Formula, Symmetry, Theory, Result, experiment
orthorhombic Ca3O6S, "Cmc21, No. 36", r2SCAN, ΔE(VB1–VB2) 0.40 eV, -
tetragonal CrRhTa6, "I4/mmm, No. 139", r2SCAN, elastic stiffness C11 340 GPa; elastic stiffness C12 179 GPa; elastic stiffness C13 168 GPa; elastic stiffness C33 308 GPa; elastic stiffness C44 91.5 GPa; elastic stiffness C66 82.7 GPa, -
orthorhombic BaF5Rh, "P212121, No. 19", r2SCAN, CBM effective mass 5.50 m_e, -
orthorhombic Bi4TiZr3, "Pmmn, No. 59", r2SCAN+rVV10, 6p-projected electron count per Bi site in the occupied bands 3.5; occupied Bi 6p band center relative to the Fermi level -2.92 eV, -
orthorhombic Al5Rh6Zn, "Cmmm, No. 65", r2SCAN, E_form -1.1 eV atom⁻¹, -
tetragonal BaNb4O12Sr, "P4/mmm, No. 123", r2SCAN, "Eg (r2SCAN, no SOC) 1.88 eV", "Sr0.5Ba0.5Nb2O6 (tetragonal tungsten bronze, P4bm): band gap 3.26 eV (ceramic, spectroscopic ellipsometry)"
tetragonal As4CuIr3La2, "P-4m2, No. 115", r2SCAN, unscreened intraband plasma energy 3.77 eV; smallest principal value of unscreened ħω_p 2.61 eV; lowest plasmon energy ħω_pl 16.64 eV; solar absorptance of an opaque sample 48 %; visible light transmission (VLT) through a 10 nm film 41 %; hyperbolic bandwidth 0.00 eV, -
monoclinic Bi2ClGaS4, "C2/m, No. 12", r2SCAN+rVV10, E above hull 36 meV atom⁻¹; atomisation energy per atom 3.39 eV atom⁻¹; mass density 5.99 g/cm3; heat of formation with spin-orbit effects included -0.593 eV atom⁻¹, -
triclinic C18H26N2O20Yb2, "P-1, No. 2", r2SCAN+rVV10, average partial charge on nitrogen by Bader partitioning -1.33 e; average partial charge on hydrogen by Bader partitioning 0.43 e; average partial charge on ytterbium by Bader partitioning 2.28 e; average partial charge on carbon by Bader partitioning 0.69 e; average partial charge on oxygen by Bader partitioning -1.28 e, -
orthorhombic AgMg3Pt2, "Cmmm, No. 65", r2SCAN, 5d-projected electron count per Pt site in the occupied bands 9.4; occupied Pt 5d band center relative to the Fermi level -3.34 eV; 4d-projected electron count per Ag site in the occupied bands 9.9; occupied Ag 4d band center relative to the Fermi level -5.55 eV, -
monoclinic Ga3IrY, "P21/m, No. 11", r2SCAN, wavelength of the dip in R(λ) 600 nm; dip reflectivity R_dip 49 %, -
tetragonal Hf2In, "I4/mmm, No. 139", r2SCAN, principal component of the electric field gradient at the indium site -12.6 ×10²¹ V/m²; EFG asymmetry parameter η at the In site 0.00; absolute value of the nuclear quadrupole coupling constant of indium 236 MHz; In NQR frequency ν_NQR (highest line) 39.3 MHz, -